DFT results

orthorhombic Ga2InP2As [Imm2] by PBE -> calculated band gap 0.47 eV
trigonal Al2GaBP4 [P3m1] by PBE0@PBE -> calculated band gap 2.18 eV
trigonal MoSSe [P3m1] by rVV10 -> calculated band gap 0.47 eV; vs measured: MoSSe (P3m1): optical gap 1.68 eV (film, 1 layer, photoluminescence)
monoclinic SnSi3O8 [C2/m], under +4.5% shear between [100] and [010] by HSE06@PBE -> calculated band gap 4.98 eV
rhombohedral ScLiF4 [R-3m] by PBEsol -> calculated band gap 6.02 eV
hexagonal ZnMg2O3 [P-6m2] by PBE0@PBE -> calculated band gap 4.47 eV
trigonal HgCdSTe [P3m1], under biaxial strain of +0.8% in the (0001) plane by HSE06 -> calculated band gap 0.00 eV
tetragonal WO3 [P4/nmm] by rSCAN -> calculated band gap 0.90 eV; vs measured: WO3 (P21/c): band gap 2.6 eV (n-type)
Mo2Ta2TiSe10 [P3m1] by rev-vdW-DF2 -> calculated band gap 0.00 eV
PbO, 2D sheet, +1% in-plane biaxial strain by HSE06 -> calculated band gap 3.32 eV
cubic ZnPt3O4 [Pm-3n], lattice fixed to that of Pd3ZnO4 by PBE -> calculated band gap 0.00 eV
tetragonal SnZrSr2O6 [I4/m] by PBEsol0 -> calculated band gap 6.24 eV